## RbAgO (rubidium silver oxide) (I4/mmm)
DFT (r2SCAN) results
calculated band gap: 1.85 eV

## defect wurtzite C<sub>2</sub>HN<sub>3</sub>
hybrid DFT (HSE06) results
calculated least direct gap: 6.44 eV

## LiCaCd intermetallic (Cmcm)
DFT (r2SCAN) results
calculated band gap: 0.00 eV

## ZrSnF<sub>6</sub> (zirconium tin fluoride) (Fm-3m)
the Bethe-Salpeter equation (on r2SCAN's bands) results
binding energy of the lowest singlet exciton by the Bethe-Salpeter equation: 1.294 eV
height of the first bright exciton above the lowest singlet: 0.000 meV
total oscillator strength of the first bright exciton: 3.31 per nm³
best-polarised oscillator strength of the first bright exciton: 3.3 per nm³
height of the lowest singlet exciton above the lowest triplet: 1223.6 meV

## PtBr<sub>2</sub> (platinum bromide) (Pnnm)
r2SCAN+D4 results
magnetic moment: 0.00 μB per atom

## BaAg2GeAs (I4mm)
DFT (PBEsol) results
phonon-limited resistivity at 300 K along the best direction: 21.01 μΩ cm
ratio of the highest to the lowest resistivity by direction: 1.05
phonon-limited resistivity at 77 K by Ziman's formula: 4.38 μΩ cm
rise of the phonon-limited resistivity with temperature at 300 K: 0.35 % per K
Drude lifetime of the electrons at 300 K: 13.2 fs
plasma energy in PBEsol: 4.13 eV

## Li2TiWO6 (Pc)
DFT (r2SCAN) results
remark: without LO-TO splitting
highest zone-center phonon: 865 cm⁻¹

## As<sub>3</sub>La<sub>4</sub>Te (Cmmm)
r2SCAN, from the Fermi surface results
mean plasma frequency: 3.22 eV

## NbCu4Cd (F-43m)
DFT (r2SCAN) results
volume: 13.8 Å³ per atom

## D03 Ni<sub>3</sub>Sb, compare: mixture
DFT (LDA) results
volume in LDA: 12.10 Å³ per atom
formation energy in LDA: -0.139 eV per atom
observed: Ni3Sb (Pmmn): volume 13.02 Å³/atom (diffraction); Ni3Sb (δ, Pmmn): formation enthalpy -75.3 kJ/mol

## LiCuAl intermetallic (P3m1)
DFT (r2SCAN) results
density: 4.09 g/cm³
energy above competing phases: 18 meV/atom
cohesive energy: 3.24 eV/atom
states at Fermi level: 0.26 per eV per atom

## UCo<sub>2</sub>B<sub>2</sub> (uranium cobalt boride) (I4/mmm)
derived from r2SCAN and from harmonic phonons (PBEsol) results
harmonic heat capacity per volume at 298 K by PBEsol: 2.94 MJ/(m³·K)